DFT results

K3AgZn2Se4 (potassium silver zinc selenide) (space group Cm, monoclinic) by BLYP → mean electron effective mass 0.21 electron masses
HfO2 (hafnium oxide) (space group Pmn21, orthorhombic) by r2SCAN+D3(BJ)-ATM → lowest optical phonon at the zone centre (negative if imaginary) 118.4 cm⁻¹, mean electronic relative permittivity 4.690, long-wavelength refractive index (mean over directions) 2.166 [measured: HfO2 (phase not stated): electronic permittivity = 4 (refractive index squared), refractive index = 2.08 (at 600 nm, 298 K)]
LaTaO4 (space group Cmc21), -1% uniaxial strain along [010] by DFT (r2SCAN) → lattice constant a 3.954 Å, lattice constant b 14.57 Å, lattice constant c 5.670 Å, density 7.809 g/cm³, mean distance to the nearest neighbour 2.017 Å, shortest distance from La to its first shell of neighbours 2.382 Å [measured: LaTaO4 (Cmc21): a = 3.935, b = 14.757, c = 5.633 Å (diffraction, on the paper's own axes)]
F3P (space group Ama2, orthorhombic), at 1.5 GPa by SCAN+rVV10 (remark: doubtful: the pseudopotential, basis or grid may have caused an error) → volume 14.2 Å³ per atom
Pt2S2Se3Te3Zr2 (space group Cm, monoclinic) by HISS → calculated band gap 0.00 eV
NbSi2 (space group Cmcm), +1.2% biaxial strain in the (001) plane by MACE-MPA-0 (machine-learned potential) (remark: without LO-TO splitting) → highest zone-center phonon frequency 347 cm⁻¹
CdCs2La2S6Zn (space group Amm2, orthorhombic) by DFT (PBEsol) → mean electron effective mass 0.36 electron masses
Y-Sc-Ag compound YScAg (space group I4mm, tetragonal) by DFT (r2SCAN) → volume 24.6 Å³ per atom